We ran r2SCAN on La5Ge2C2 (space group Pbam, #55) and found that its magnetic moment per atom is 0.00 μB/atom.
We ran r2SCAN on kusachiite (Bi2CuO4) and found that its magnetic moment per atom is 0.00 μB/atom.
When Zn4CoO5 (space group P3m1, #156) is calculated with r2SCAN+U, the magnetic moment per atom is 0.00 μB/atom.
We ran r2SCAN on FePd2Se2 (space group Ibam, #72) and found that its magnetic moment per atom is 0.00 μB/atom.
When Ca2CuF6 (space group Cmce) is calculated with r2SCAN, the magnetic moment per atom is 0.11 μB/atom.
When dhcp Co (space group P63/mmc, #194) is calculated with r2SCAN, the magnetic moment per atom is 1.78 μB/atom. When Co (α) is measured, the saturation moment per atom is 1.71 μB.
We ran r2SCAN on Cr3C2 (space group Cmcm, #63) and found that its magnetic moment per atom is 0.00 μB/atom.
We ran r2SCAN+U on Cr(BF4)F (space group C2/c, #15) and found that its magnetic moment per atom is 0.57 μB/atom.
When AgAu2F12 (space group P-1, #2) is calculated with r2SCAN+rVV10, the magnetic moment per atom is 0.00 μB/atom.
When NiV3O8 (space group C2, #5) is calculated with r2SCAN+U, the magnetic moment per atom is 0.00 μB/atom.
We ran r2SCAN+U on RbV(HPO3)2 (space group Cmc21, #36) and found that its magnetic moment per atom is 0.17 μB/atom.
We ran r2SCAN+U on Fe2GeO5 (space group P-1, #2) and found that its magnetic moment per atom is 0.00 μB/atom.
We ran r2SCAN on double perovskite Ba2ZnOsO6 and found that its magnetic moment per atom is 0.20 μB/atom.
We ran r2SCAN+U on ScSnMoO6 (space group P42nm, #102) and found that its magnetic moment per atom is 0.00 μB/atom.
When V4SiTe4S4 (space group F-43m, #216) is calculated with r2SCAN, the magnetic moment per atom is 0.00 μB/atom.
We ran r2SCAN on Ac2BiIrO8 (space group P-1) and found that its magnetic moment per atom is 0.00 μB/atom.
When BaTi6O12 (space group C2/m, #12) is calculated with r2SCAN+U, the magnetic moment per atom is 0.11 μB/atom.
When MnInCr4Se8 (space group F-43m, #216) is calculated with r2SCAN, the magnetic moment per atom is 1.28 μB/atom.
We ran r2SCAN on NaLa2RuO6 (space group P21/c, #14) and found that its magnetic moment per atom is 0.00 μB/atom.
When PtVO4 (space group I41md) is calculated with r2SCAN, the magnetic moment per atom is 0.00 μB/atom.
When InCrTeO6 (space group P-31c, #163) is calculated with r2SCAN+U, the magnetic moment per atom is 0.00 μB/atom.
When YbTaO4 (space group P2/c) is calculated with r2SCAN, the magnetic moment per atom is 0.17 μB/atom. Experimentally, YbTaO4 (P2/c) has a saturation moment per atom of 0.249 μB (M' monoclinic, powder, isothermal magnetization up to 14 T).
We ran r2SCAN+U on Ga2V2O7 (space group C2/c, #15) and found that its magnetic moment per atom is 0.18 μB/atom.
We ran r2SCAN+U on MnSbO4 (space group Cmmm, #65) and found that its magnetic moment per atom is 0.00 μB/atom.